Simulation summary

According to DFT (r2SCAN), Rb2Zn2PAs (P-6m2) (remark: doubtful: two programs disagree under PBEsol) has a mean lattice thermal conductivity at 300 K of 3.483 W/(m K), a lattice thermal conductivity across the c axis at 300 K of 4.585 W/(m K), a lattice thermal conductivity along the c axis at 300 K of 1.279 W/(m K) and a mean lattice thermal conductivity at 300 K with a single isotope of each element of 3.559 W/(m K).
At the DFT (r2SCAN) level, InN (F-43m) shows a mean lattice thermal conductivity at 300 K of 117.8 W/(m K) and a mean lattice thermal conductivity at 300 K with a single isotope of each element of 119.4 W/(m K). Experimentally, InN (P63mc) has a thermal conductivity of 1.2 W/(cm K).
According to PET-OMAD-S+D3(BJ) (machine-learned potential), Al2Se3 (R-3) has a mean lattice thermal conductivity at 300 K of 4.548 W/(m K), a lattice thermal conductivity across the c axis at 300 K of 5.040 W/(m K), a lattice thermal conductivity along the c axis at 300 K of 3.564 W/(m K) and a mean lattice thermal conductivity at 300 K with a single isotope of each element of 4.606 W/(m K).
According to PET-OMAD-S+D3(BJ) (machine-learned potential), CdHgS2 (P3m1) (superlattice, 4/4 stacking) has a mean lattice thermal conductivity at 300 K of 1.169 W/(m K), a lattice thermal conductivity across the c axis at 300 K of 1.438 W/(m K), a lattice thermal conductivity along the c axis at 300 K of 0.631 W/(m K) and a mean lattice thermal conductivity at 300 K with a single isotope of each element of 1.189 W/(m K).
At the PET-MAD-S 1.6 (machine-learned potential) level, Mg3CdSe4 (P-43m) shows a mean lattice thermal conductivity at 300 K of 9.594 W/(m K) and a mean lattice thermal conductivity at 300 K with a single isotope of each element of 10.10 W/(m K).
At the PET-OMAD-S (machine-learned potential) level, GaB2As3 (I-4m2) shows a mean lattice thermal conductivity at 300 K of 57.77 W/(m K), a lattice thermal conductivity across the c axis at 300 K of 70.42 W/(m K) and a mean lattice thermal conductivity at 300 K with a single isotope of each element of 60.27 W/(m K).
At the PET-OMat-S (machine-learned potential) level, BeZnS2 (P-4m2) (ε_[001] = -1.5%, uniaxial) shows a mean lattice thermal conductivity at 300 K of 25.66 W/(m K), a lattice thermal conductivity across the c axis at 300 K of 29.01 W/(m K), a lattice thermal conductivity along the c axis at 300 K of 18.98 W/(m K) and a mean lattice thermal conductivity at 300 K with a single isotope of each element of 28.25 W/(m K).
According to PET-OMAD-S+D3(BJ) (machine-learned potential), 4H-SnS2 has a mean lattice thermal conductivity at 300 K of 10.03 W/(m K), a lattice thermal conductivity across the c axis at 300 K of 13.95 W/(m K), a lattice thermal conductivity along the c axis at 300 K of 2.198 W/(m K) and a mean lattice thermal conductivity at 300 K with a single isotope of each element of 10.31 W/(m K). Measurements on SnS2 (P-3m1) find a thermal conductivity of 3.45 W/(m K) (nanostructure, 16 nm, in the basal plane, 295 K, microfabricated thermoelectric measurement platform).
According to DFT (r2SCAN), Mg2SeS (P4/nmm) (superlattice, 4/4 stacking) has a mean lattice thermal conductivity at 300 K of 6.285 W/(m K), a lattice thermal conductivity across the c axis at 300 K of 6.765 W/(m K), a lattice thermal conductivity along the c axis at 300 K of 5.324 W/(m K) and a mean lattice thermal conductivity at 300 K with a single isotope of each element of 6.427 W/(m K).
According to DFT (r2SCAN), NaTaN2 (I-42d) has a mean lattice thermal conductivity at 300 K of 9.053 W/(m K), a lattice thermal conductivity across the c axis at 300 K of 8.114 W/(m K), a lattice thermal conductivity along the c axis at 300 K of 10.93 W/(m K) and a mean lattice thermal conductivity at 300 K with a single isotope of each element of 9.058 W/(m K).
At the DFT (r2SCAN) level, ZnAl2Se4 (I-4) shows a mean lattice thermal conductivity at 300 K of 9.021 W/(m K), a lattice thermal conductivity across the c axis at 300 K of 8.542 W/(m K), a lattice thermal conductivity along the c axis at 300 K of 9.978 W/(m K) and a mean lattice thermal conductivity at 300 K with a single isotope of each element of 9.354 W/(m K).
According to PET-MAD-S 1.6 (machine-learned potential), ScAlN2 (R3m) (ε_[0001] = +1%, uniaxial) has a mean lattice thermal conductivity at 300 K of 76.29 W/(m K), a lattice thermal conductivity across the c axis at 300 K of 88.71 W/(m K), a lattice thermal conductivity along the c axis at 300 K of 51.45 W/(m K) and a mean lattice thermal conductivity at 300 K with a single isotope of each element of 76.34 W/(m K).